formula & space group & case & method & volume per atom [Å³ per atom] & experiment \\
\hline
ScC$_2$ & P6/mmm & - & r2SCAN meta-GGA & 8.4 & - \\
antifluorite K$_2$Se & - & - & PET-OMAD-S (machine-learned potential) & 36.8 & volume 37.69 Å³/atom (diffraction) \\
rock-salt PbSe & Fm$\bar{3}$m & (111) in-plane biaxial strain of -1% & DFT (PBEsol) & 28.0 & unstrained PbSe (Fm-3m): volume 28.71 Å³/atom (diffraction) \\
cubic Rb$_2$Se & - & (001) in-plane biaxial strain of -0.75% & DFT-LDA & 39.5 & unstrained Rb2Se (Fm-3m): volume 42.97 Å³/atom (diffraction) \\